Simulation summary

Experimentally, SrTiN2 (P4/nmm) has a band gap of 1.63 eV (polycrystal, optical absorption edge).
Task: estimate the HSE result for SrTiN2 [P4/nmm, tetragonal].
Answer: calculated bandgap energy 1.90 eV

Task: estimate the HSE result for LuNi2Ge2 [Fmmm, orthorhombic].
Answer: calculated bandgap energy 0.00 eV